Formation energy, by material and method

ZnAs2 (P21/c). Calculations give -0.232 eV/atom with PBE0, -0.107 eV/atom with DFT-PBEsol, -0.161 eV/atom with DFT-PBE, -0.106 eV/atom with DFT (LDA) and -0.182 eV/atom with BLYP. Experiment gives -7.6 kcal/mol, or -0.11 eV/atom (formation enthalpy, 298 K), -41.8 kJ/mol, or -0.144 eV/atom (formation enthalpy, single crystal, 298.15 K) and -73.61 kJ/mol, or -0.2543 eV/atom (formation enthalpy, emf of a molten-salt cell).

CePt (Cmcm). Calculations give -1.302 eV/atom with DFT-HSE06, -0.964 eV/atom with DFT-PBEsol, -1.148 eV/atom with r2SCAN+D3, -1.064 eV/atom with DFT-PBE and -0.942 eV/atom with DFT (LDA). In the lab it is -207.6 kJ/mol, or -1.076 eV/atom (formation enthalpy, 298 K, high temperature calorimetry).

PuRh3 (Pm-3m). Calculations give -0.389 eV/atom with DFT-PBE, -0.471 eV/atom with MACE-MPA-0 (machine-learned potential), -0.213 eV/atom with DFT-PBEsol, -0.403 eV/atom with PET-OMat-S (machine-learned potential) and -0.524 eV/atom with DFT-r2SCAN. Experiment gives -198 kJ/mol, or -0.513 eV/atom (formation enthalpy, 298 K, Knudsen effusion mass spectrometry).

KNa2 (P63/mmc). Calculations give -0.003 eV/atom with DFT-r2SCAN. Experiment gives -3.13 kJ/mol, or -0.0108 eV/atom (formation enthalpy, C14), -1.82 kJ/mol, or -0.00629 eV/atom (formation enthalpy, C14 (MgZn2 type)) and -3.01 kJ/mol, or -0.0104 eV/atom (formation enthalpy, C14).

KIO3 (P1). Calculations give -0.863 eV/atom with PBE+D3, -1.028 eV/atom with DFT-r2SCAN and -0.893 eV/atom with DFT-PBE. In the lab it is -501.4 kJ/mol, or -1.039 eV/atom (formation enthalpy, 298 K), -501 kJ/mol, or -1.04 eV/atom (formation enthalpy, 298 K), -121.69 kcal/mol, or -1.0554 eV/atom (formation enthalpy, 298 K) and -508.4 kJ/mol, or -1.054 eV/atom (formation enthalpy, 298 K).

Y4Ni6Al23 (C2/m). Calculations give -0.541 eV/atom with DFT-r2SCAN. Measurements give -1670 kJ/mol, or -0.5244 eV/atom (formation enthalpy, high-temperature direct synthesis calorimetry).

Cs2SO4 (Pnma). Calculations give -1.861 eV/atom with DFT-PBE, -1.984 eV/atom with rev-vdW-DF2, -1.939 eV/atom with DFT-HSE06, -1.966 eV/atom with DFT-PBEsol and -2.043 eV/atom with DFT-r2SCAN. Experiment gives -1442.4 kJ/mol, or -2.1356 eV/atom (formation enthalpy, 298.15 K, solution calorimetry cycle).

α-La3Al11. Calculations give -0.414 eV/atom with DFT-r2SCAN, -0.415 eV/atom with r2SCAN+rVV10 and -0.39 eV/atom with DFT-PBE. In the lab it is -574 kJ/mol, or -0.4249 eV/atom (formation enthalpy, powder, direct calorimetry) and -574 kJ/mol, or -0.425 eV per atom (formation enthalpy, give or take 0.021, by direct calorimetry).